Compound  Space group  Case  Theory  Remark  Result  observed
hexagonal Na3Sb  P63/mmc  (0001) surface, 9.5 Å film  PBE+D3  -  electron affinity χ 1.67 eV  Na3Sb (P63/mmc): electron affinity 2.1 eV
Al1 Ga1 In2 Te4  I222, #23  -  r2SCAN meta-GGA  -  enthalpy of formation -0.22 eV/atom  -
CuPt-ordered GaAlAs2  -  (11-20) surface, 8.1 Å thick layer  DFT (PBE)  -  valence band maximum below the vacuum level 5.18 eV  -
Hf2 N5 Nb1 Ta1 Zr1  Imm2, #44  -  DFT (PBE)  -  enthalpy of formation -1.38 eV/atom  -
Ag1 Li2 Sn1  Fm-3m, #225  neutral Ag vacancy (V_Ag), 32-atom cell, chemical potentials of the pure elements  DFT (PBEsol)  -  E_form 0.64 eV  -
Al5 As3 P2  R3m, #160  (11-20) surface, 8.0 Å thick layer  PBE+D4  -  valence band maximum below the vacuum level 5.44 eV  -
Al2 La1 O6 Y1  P4/mmm, #123  -  r2SCAN meta-GGA  -  energy relative to the composition-weighted average of LaAlO3 and YAlO3 in their Pm-3m forms 5.799 meV/atom  -
Cd1 Cl6 Ti1  C2, #5  -  PBE+D3(BJ)  -  mean atomic volume 25.5 Å3/atom  -
4H-Ge  -  (0001) surface, d_slab = 6.6 Å, hydrogen termination  DFT (PBEsol)  -  E_surf with the bulk solid and H2 molecules as reference states 0.288 J m-2  -
Cd1 Se2 Zn1  R3m, #160  neutral Se vacancy (V_Se) (next to 3 Cd and 1 Zn), in-plane biaxial strain of +2%, (0001) orientation (pseudocubic {111}), 28-atom simulation cell  PBE0@PBE  -  calculated largest spacing between adjacent energy levels near the Fermi level 3.058 eV; calculated energy of the lowest unoccupied state relative to the highest occupied state 3.058 eV  undoped Cd1 Se2 Zn1 (alloy, F-43m): band gap 2.1 eV (experimental value quoted from Adachi's 2009 compilation)
Ge1 O8 Si3  C2, #5  Ga replacing Si (Ga_Si) (site 1 of 2), 1 out of 6  DFT (PBEsol)  -  total magnetic moment per cell 1 Bohr magnetons; largest on-site spin moment 0.138 Bohr magnetons  -
WMoO6  P4/nmm  F substituting for O (next to 1 W), 1 in 24  optB88-vdW  doubtful: it includes the strain energy of another functional's geometry  substitutional energy -1.41 eV  -
Mg2SnSiN4  I-4  (100) surface, 9.4 Å film  PBE+D3  -  valence band maximum below the vacuum level 4.96 eV  -
B2 CuZn  -  (110) surface, 12.5 Å thick layer  DFT (PBEsol)  doubtful  N(E) within ~0.2 eV of EF 0.333 states/eV per atom  -
Cd1 Mo1 O6 Te1  P-421m, #113  2D sheet, 2 ML  HSE06@PBE  -  calculated smallest direct gap 4.661 eV  bulk Cd1 Mo1 O6 Te1 (tetragonal, P-421m): band gap 3.59 eV
Ga2 In2 P3 Sb1  Cmm2, #35  -  WC  -  enthalpy of formation -0.19 eV/atom  -
Al6 Ta1 Ti1  P4/mmm, #123  neutral Al vacancy (V_Al) (next to 8 Al and 4 Ti), supercell of 32 atoms  LAK  -  N(E) within ~0.4 eV of EF 0.378 states/eV per atom  -
In2Ga3As5  C2  -  DFT (PBEsol)  doubtful  Hill-averaged shear modulus GH 31.03 GPa; Young's modulus E in the Hill approximation 78.85 GPa; isotropic Poisson ratio (VRH) 0.271; empirical Vickers hardness estimate 4.685 GPa; longitudinal acoustic velocity (polycrystalline average) 4.265 km/s; polycrystalline shear wave velocity 2.392 km/s  -
NbWCr2N2  P4/nmm  (100) surface, 9.0 Å film  PW91  doubtful  electron work function 3.84 eV  -
Ge1 Si2  P3m1, #156  (11-20) surface, d_slab = 3.9 Å, hydrogen termination  DFT-LDA  -  electron affinity χ 2.75 eV  -
Ba2 Nb2 O15 Sr3 Ta2  P3m1, #156  -  DFT (PBE)  doubtful: it includes the strain energy of another functional's geometry  enthalpy of formation -2.93 eV/atom  -
Cl4 N4 Sn1 Ti1 Zr2  Fmm2, #42  2D sheet, 2 ML  PBE+D3(BJ)  -  calculated smallest direct gap 1.347 eV  -
face-centered cubic Pt  -  -  DFT (PBEsol)  -  mean atomic volume 15.0 Å3/atom  volume 15.08 Å³/atom (diffraction)
C11b FeAl2  -  (110) surface, 8.4 Å thick layer  DFT (PBEsol)  doubtful  calculated band-gap energy 0.00 eV  -